Calculated properties

With HSE06+D3(BJ), we obtain for Hf3Se2 (space group I4/mmm) a cell volume per atom of 19.7 Å³ per atom.
Calculations on Sc3Y2Al2N7 (space group R-3m, rhombohedral) with r²SCAN yield a cell volume per atom of 11.4 Å³ per atom.
With PBEsol, we obtain for 2H-SiC (space group P6_3mc, hexagonal) (-1.5% uniaxial strain along [0001]) a cell volume per atom of 10.2 Å³ per atom. As measured, unstrained SiC (P63mc) has a volume of 10.34 Å³/atom (diffraction).
With r²SCAN, we obtain for Nb4AsP3 (space group Pmm2, orthorhombic) (-3% biaxial strain in the (001) plane) a cell volume per atom of 15.9 Å³ per atom.
With HSE06, we obtain for PbMg4SeTe4 (space group I4/mmm, tetragonal) (at 4 GPa) a cell volume per atom of 25.0 Å³ per atom.
Calculations on Ta3Sn (space group Pm-3n, cubic) (-3.6% biaxial strain in the (001) plane) with PBEsol yield a cell volume per atom of 17.4 Å³ per atom. When unstrained Ta3Sn (Pm-3n) is measured, the volume is 18.36 Å³/atom (diffraction).
With PBEsol, we obtain for Ni3S (space group Cmcm, orthorhombic) a cell volume per atom of 11.2 Å³ per atom.
Calculations on Hg4Se3S (space group Amm2) with SG4 yield a cell volume per atom of 29.6 Å³ per atom.
Calculations on MgLaCu2 (space group Fm-3m, cubic) (+1.2% biaxial strain in the (111) plane) with LDA yield a cell volume per atom of 19.0 Å³ per atom.
Calculations on NiPtAl4 (space group P4/mmm, tetragonal) with BEEF-vdW yield a cell volume per atom of 16.5 Å³ per atom.
Calculations on BeZnPb2Sb3P (space group P1) with PET-OMat-S (machine-learned potential) yield a cell volume per atom of 29.4 Å³ per atom.
With r²SCAN, we obtain for Ti3Ta3Al2C4 (space group P3m1, trigonal) a cell volume per atom of 12.9 Å³ per atom.
Calculations on SiBr4 (space group I-42m, tetragonal) with HSE06+D3 yield a cell volume per atom of 38.0 Å³ per atom. Measurements on SiBr4 (P21/c) find a volume of 33.91 Å³/atom (147 K, diffraction).
With rVV10, we obtain for Sb2STeSe (space group P2/m) a cell volume per atom of 29.1 Å³ per atom.
Calculations on body-centered cubic Li (+1.2% uniaxial strain along [001]) with r²SCAN yield a cell volume per atom of 21.0 Å³ per atom. As measured, unstrained Li (Im-3m) has a volume of 21.05 Å³/atom (20 K, diffraction).
Calculations on PbSn2ZnSe4 (space group Cm, monoclinic) with MACE-MPA-0 (machine-learned potential) yield a cell volume per atom of 28.9 Å³ per atom.
With HSE06, we obtain for YWO4 (space group Cmmm, orthorhombic) (-2% biaxial strain in the (001) plane) a cell volume per atom of 12.6 Å³ per atom.
Calculations on NbPdS2 (space group P-6m2) with OFR2 yield a cell volume per atom of 17.5 Å³ per atom.
With r²SCAN+SOC, we obtain for Ca3YAu4Li4 (space group Cm, monoclinic) a cell volume per atom of 21.3 Å³ per atom.
With PET-OMat-S (machine-learned potential), we obtain for RuPt2NiAl4 (space group Cmmm, orthorhombic) a cell volume per atom of 13.7 Å³ per atom.
Calculations on SnHfSiGeO7 (space group P1) with MACE-MPA-0 (machine-learned potential) yield a cell volume per atom of 13.6 Å³ per atom.
Calculations on Heusler TiCu2Al (-1% biaxial strain in the (110) plane) with PBEsol yield a cell volume per atom of 13.0 Å³ per atom. Measurements on unstrained TiCu2Al (Fm-3m) find a volume of 13.66 Å³/atom (diffraction).
With LAK, we obtain for YVB4 (space group P6/mmm) a cell volume per atom of 9.8 Å³ per atom.
With PET-MAD-S 1.6 (machine-learned potential), we obtain for Co3Si (space group P63/mmc) (-2.4% uniaxial strain along [0001]) a cell volume per atom of 10.0 Å³ per atom.
With r²SCAN, we obtain for Ga2AlP2As (space group P3m1) (+2.4% biaxial strain in the (0001) plane) a cell volume per atom of 21.9 Å³ per atom.
Calculations on InGa3P3As (space group P3m1) with BEEF-vdW yield a cell volume per atom of 23.2 Å³ per atom.
With r²SCAN-L, we obtain for In5N4P (space group R3m, rhombohedral) (at 20 GPa) a cell volume per atom of 15.3 Å³ per atom.
With PET-OMat-S (machine-learned potential), we obtain for GaAl6P7 (space group R3m, rhombohedral) a cell volume per atom of 20.9 Å³ per atom.
Calculations on Cu3Au-type MnPt3 (-0.8% biaxial strain in the (110) plane) with PBEsol yield a cell volume per atom of 14.4 Å³ per atom. Experiment gives unstrained MnPt3 (Pm-3m) a volume of 14.80 Å³/atom (diffraction).
Calculations on Mg2PbSnS4 (space group P2/m) with r²SCAN yield a cell volume per atom of 21.7 Å³ per atom.
With rVV10, we obtain for VTeCl (space group C2/m, monoclinic) a cell volume per atom of 22.6 Å³ per atom.
Calculations on α-FeSi2 with HSE06 yield a cell volume per atom of 12.0 Å³ per atom. Experiment gives FeSi2 (P4/mmm) a volume of 12.47 Å³/atom (diffraction).